r2SCAN meta-GGA run on CaNi4O8(01-15) (R-3m, #166) (remark: may be polar) finished: specific surface energy = 0.95 J/m2
r2SCAN meta-GGA run on pyrochlore Er2V2O7 (remark: 4f levels left out) finished: calculated VBM–CBM gap = 0.00 eV
r2SCAN meta-GGA run on Sr2Ga2O5 (Ima2, #46) finished: mass density = 5.49 g/cm3, decomposition energy ΔEd (compound minus competing phases) = 25 meV atom⁻¹, cohesive energy (E_coh) = 5.18 eV/atom
derived from the RPA on a second structure type (on r2SCAN's orbitals) run on ScRhSe (F-43m) finished: abs(ΔE_RPA) vs. the ZrBeSi-type phase = 127 meV atom⁻¹
r2SCAN meta-GGA run on lithium aluminate (LiAlO2) (P4_12_12, #92) finished: mass density = 2.63 g/cm3, decomposition energy ΔEd (compound minus competing phases) = 11 meV atom⁻¹, cohesive energy (E_coh) = 5.67 eV/atom [observed: density = 2.55 g/cm³ (γ)]
r2SCAN+U run on Li2MnF5 (C2/c, #15) finished: magnetic moment = 0.00 μ_B/atom
r2SCAN+rVV10 run on Bi4O7 (P-1, #2) finished: cell volume per atom = 15.4 Å³/atom [observed: volume = 15.47 Å³/atom (diffraction)]
r2SCAN meta-GGA run on Mn2RuAl3 (Pmma, #51) finished: cell volume per atom = 13.5 Å³/atom
r2SCAN meta-GGA run on B13C2 (R-3m) finished: magnetic moment = 0.00 μ_B/atom
r2SCAN meta-GGA run on IrAu8(3 0 1) (I4/mmm, #139) finished: work function Φ = 5.29 eV
r2SCAN meta-GGA run on Mg2RuO4 (P4_122, #91) finished: cell volume per atom = 10.8 Å³/atom
r2SCAN+rVV10 run on In2AlAsS3 (Cm), (310) surface finished: specific surface energy = 0.57 J/m2
r2SCAN+rVV10 run on In2AlPS3 (Cm, #8) finished: magnetic moment = 0.00 μ_B/atom
r2SCAN meta-GGA run on PuSn3 (Pm-3m, #221) finished: heat of formation = -0.43 eV/atom
HSE06 hybrid DFT run on HfMoN2 (P6_3/mmc, #194) finished: mass density = 11.42 g/cm3, decomposition energy ΔEd (compound minus competing phases) = 432 meV atom⁻¹
r2SCAN+rVV10 run on Ag2Ga2TeS3(0 0 1) (C2, #5) finished: specific surface energy = 0.49 J/m2